Formula	Symmetry	Case	expt.	Theory	Result
LiLaS2	R-3m	-	-	r2SCAN+rVV10	enthalpy of formation -2.1 eV per atom
ordered In<sub>2</sub>Ge<sub>0.5</sub>Si<sub>0.5</sub>S<sub>2</sub>	No. 164	-	-	HSE06	net magnetization 0.0 μB/atom
BiF<sub>6</sub>Sb	No. 6	-	-	r2SCAN+rVV10	enthalpy of formation -2.6 eV per atom
double perovskite LuO<sub>6</sub>Sr<sub>2</sub>Ta	-	-	-	r2SCAN	volume 14 Å3/atom
SrMg2Sb2	P-3m1	-	-	Boltzmann equation in r2SCAN+rVV10	average κ<sub>lat</sub> (r2SCAN+vdW, 300 K) 8.11 W m⁻¹ K⁻¹
BIr<sub>2</sub>Pt<sub>2</sub>	No. 156	-	-	r2SCAN	net magnetization 0.0 μB/atom
CaMn<sub>2</sub>P<sub>2</sub>	No. 164	-	ordered moment 4.2 μB (for Mn, give or take 0.5, at a low temperature, by neutron diffraction, on a single crystal)	r2SCAN	largest atomic magnetic moment 3.84 μB; magnetization 0.00 T; ferromagnetic stabilization energy relative to the lowest competing magnetic order -404.7 meV per magnetic atom
Bi<sub>3</sub>Ni<sub>2</sub>Se<sub>3</sub>	No. 194	-	-	a learned potential, which relaxed it where DFT didn't	volume after relaxation with a machine-learning potential only 22.24 Å3/atom; formation energy from geometry optimization with a machine learning interatomic potential alone -0.174 eV per atom; MLIP E<sub>hull</sub> (MLIP-relaxed structure) 120 meV atom⁻¹
LiGa2Al2	I4/mmm	wavelength: 250, thickness: 10	-	PBEsol, from the optical spectrum	Drude plasma frequency 5.54 eV
B<sub>3</sub>IrPt<sub>2</sub>	No. 194	-	-	r2SCAN	crystal density 15.73 g/cm3; decomposition energy (negative if stable) 223 meV atom⁻¹; crystal binding energy relative to isolated atoms 6.18 eV per atom; total density of states (TDOS) at E<sub>F</sub> 0.29 per eV per atom
HS<sub>2</sub>Y<sub>2</sub>	No. 129	-	-	r2SCAN+rVV10	volume 18 Å3/atom
CuLuO<sub>2</sub>	No. 166	-	-	DD-r2SCANH with spin-orbit coupling	theoretical energy band gap 4.5 eV